Crystal  Space group  System  lab value  Functional  Remark  Result
LaNiZn2  Cmmm  +2.4% uniaxial strain along [010]  -  PBEsol  -  volume per atom 19 Å3/atom
rock salt SiC  -  +2.4% uniaxial deformation along [111]  unstrained SiC (3-layer polytype, F-43m): highest zone-centre phonon 795 cm⁻¹ (Raman)  PET-OMat-S (machine-learned potential)  without LO-TO splitting  top zone-centre optical mode 378 cm-1
Cd1 Cl4 Mn1  -  two-dimensional (2D) nanosheet, +1% in-plane uniaxial strain perpendicular to the shortest lattice vector  -  PBE+U  -  conduction-band effective mass 0.47 m0
orthorhombic Re1 W1  No. 65  under biaxial strain of +1% in the (100) plane  -  SevenNet-l3i5 (machine-learned potential)  without LO-TO splitting  top zone-centre optical mode 214 cm-1
monoclinic Al2 Ga1 N3  No. 8  under biaxial strain of +0.5% in the (001) plane  -  MACE-MPA-0 (machine-learned potential)  -  volume per atom 11 Å3/atom
cubic Al1 O2 Tl1  No. 227  -  -  PBE  -  calculated Eg (direct) 2.418 eV
trigonal Al2 S1 Se1  No. 164  -  -  LDA  doubtful: it includes the strain energy of another functional's geometry  E_f -0.8 eV per atom
orthorhombic Mo3 Se8 W1  No. 44  -  -  rev-vdW-DF2  -  volume per atom 21 Å3/atom
Mn6In2CN  P4/mmm  -1.5% biaxial strain in the (001) plane, other dimensions held  -  PBEsol  -  D(E) averaged from about 0.2 eV below to about 0.2 eV above EF 0.768 states/eV per atom; spin polarization P close to the Fermi level -32.15 %; max. atomic spin moment ms 1.183 μB; average in-plane stress (tensile positive) -9.230 GPa
hexagonal Bi2 K3 Rb3  No. 187  -  -  MACE-MPA-0 (machine-learned potential)  -  compression modulus 10 GPa
rhombohedral Hg1 In1  No. 166  under biaxial strain of -1.2% in the (0001) plane  -  PET-OMAD-S (machine-learned potential)  without LO-TO splitting  top zone-centre optical mode 135 cm-1
tetragonal B2 Fe1 Mo1  No. 109  -  -  r2SCAN  doubtful: it includes the strain energy of another functional's geometry  E_f -0.3 eV per atom
2H-Ge  -  under biaxial strain of +1.2% in the (0001) plane  unstrained Ge (4-layer polytype, P63/mmc): highest zone-centre phonon 299 cm⁻¹ (powder, Raman)  PET-MAD-S 1.6 (machine-learned potential)  without LO-TO splitting  top zone-centre optical mode 286 cm-1
monoclinic Co6 Cu1 Rh1 Ta4  No. 8  -  -  PBEsol  -  D(E) averaged from about 0.4 eV below to about 0.4 eV above EF 1.273 states/eV per atom; spin polarization P close to the Fermi level -8.01 %; max. atomic spin moment ms 0.883 μB
tetragonal Li1 N1 Pb1  No. 131  -  -  PET-MAD-S 1.6 (machine-learned potential)  without LO-TO splitting  top zone-centre optical mode 730 cm-1
monoclinic Nb1 O10 Ta3  No. 6  -  -  PBE  -  conduction-band effective mass 0.57 m0
monoclinic Cu2 In2 S1 Se3  No. 5  -  -  LDA  -  d_min(Se–first shell) 2.377 Å; largest Se–ligand distance in the first coordination shell 2.596 Å
gamma-InSe  No. 160  -  band gap 1.25 eV (γ, single crystal, 298 K, PL peak energy, exfoliated multilayer flake about 20 nm thick, photoluminescence)  HSE06@PBE  -  calculated energy band gap 0.9 eV
trigonal C2 Pt1 Rb2  No. 164  -  volume 26.08 Å³/atom (diffraction)  LDA  -  volume per atom 25 Å3/atom
tetragonal Hf1 O6 Ru1 Sr2  No. 87  under biaxial strain of -2% in the (100) plane  -  RPBE  -  total magnetic moment per atom 0.2 μB per atom
VP2O7  P21/c  -1.6% biaxial strain in the (001) plane  -  PET-OMat-S (machine-learned potential)  -  ΔE vs. the undeformed cell 2.200 meV per atom; average in-plane stress (tensile positive) -1.506 GPa
orthorhombic Cd1 Pb5 S6  No. 35  -  -  rev-vdW-DF2  doubtful: the gap is so narrow that the bands may be inverted  hole conductivity effective mass (directional harmonic mean) 0.267 m0
orthorhombic O6 Sn2 Ti1 Zr1  No. 38  -  -  PBE  -  hole conductivity effective mass (directional harmonic mean) 0.547 m0
hexagonal Cu1 Hf5 Sn3  No. 193  pressure: 4 GPa  -  PBEsol  -  relative volume change -2.884 %
SnZnTe2  R-3m  -  -  PBEsol  -  D(E) averaged from about 0.2 eV below to about 0.2 eV above EF 0.324 states/eV per atom; Fermi velocity averaged over the Fermi surface 7.821 10⁵ m/s
hexagonal Hf1 N2 W1  No. 187  -  -  PET-OMat-S (machine-learned potential)  -  elastic stiffness constant C44 171.5 GPa; Poisson's ratio νH in the Hill approximation 0.243; longitudinal acoustic velocity (polycrystalline average) 6.171 km s⁻¹; S-wave velocity of the polycrystalline material 3.595 km s⁻¹; Debye temperature derived from elastic moduli 533.6 K
trigonal Co1 Fe1 Ni1  No. 156  -  Fe0.333Co0.333Ni0.333 (alloy, Fm-3m): saturation moment per atom 1.702 μB (5 K, SQUID magnetometry)  RPBE  -  total magnetic moment per atom 1.6 μB per atom
trigonal Ga1 In1 Sb2  No. 156  -3% uniaxial deformation along [112̄0]  -  PET-OMAD-S (machine-learned potential)  without LO-TO splitting  top zone-centre optical mode 203 cm-1
AgCu2Sn  Amm2  -  -  PBEsol  -  D(E) averaged from about 0.2 eV below to about 0.2 eV above EF 0.261 states/eV per atom
CoPtNi2Si4  Pm  -  -  PBE  -  unit-cell edge length a 5.240 Å; unit-cell edge length b 3.379 Å; unit-cell parameter c 5.831 Å; theoretical density 7.781 g/cm³; nearest-neighbor distance averaged over all atoms 2.314 Å; lattice angle β of the conventional cell 90.15 deg
TaNbC2  Pm  -  -  r2SCAN  -  volume per atom 12 Å3/atom
Sr3InFeO6  R-3c  -  -  r2SCAN  -  max. atomic spin moment ms 4.080 μB